DFT results

Crystal & Space group & Case & Method & Remark & Result & observed \\
\hline
PtMg2 & Fm-3m & - & SCAN & - & formation energy -0.8 eV per atom & PtMg2 (I4/mcm): formation enthalpy -196 kJ/mol, or -0.676 eV per atom (at 298 K, by solution calorimetry) \\
Ge$_3$Si$_3$N$_8$ & Cc & - & PET-OMAD-S (machine-learned potential) & - & bulk modulus 195 GPa & - \\
ZrGa2-type TiAl$_2$ & - & -2.4% (001) biaxial strain & r2SCAN & - & volume 15 Å³ per atom & unstrained TiAl2 (Cmmm): volume 16.09 Å³/atom (diffraction) \\
VSnSe$_4$ & - & 2D form & rev-vdW-DF2 & - & density of states within about 0.2 eV of the Fermi level 0.505 states/eV per atom; spin polarisation near the Fermi level 55.83 %; largest spin moment on one atom 0.914 μB & - \\
CGeSi4 & Imm2 & - & GFN1-xTB (tight binding) & - & bulk modulus 111 GPa & - \\
Sm$_3$Co$_7$C$_2$ & P6$_3$/mmc & - & PBE & - & lattice constant a 5.103 Å; lattice constant c 14.01 Å & - \\
Ba$_2$SrZr$_3$O$_9$ & Pmm2 & - & PBE & - & volume 15 Å³ per atom & - \\
WMoS3Se & P3m1 & -3% biaxial strain in the (0001) plane & PBE & - & calculated band gap 0.8 eV & - \\
In$_6$PAs$_2$Sb$_3$ & Cm & -0.5% (100) biaxial strain & PBE & - & volume 27 Å³ per atom & - \\
Ge$_2$Si & C2/m & under 2 GPa & Tersoff (force field) & without LO-TO splitting & highest zone-center phonon frequency 514 cm⁻¹ & - \\
Hg2SSe & Cm & +2.4% biaxial strain in the (001) plane & Stillinger-Weber (force field) & - & volume 27 Å³ per atom & - \\
B2 CoSi & - & +3.6% (111) biaxial strain & PBE & - & net magnetic moment 0.3 μB per atom & - \\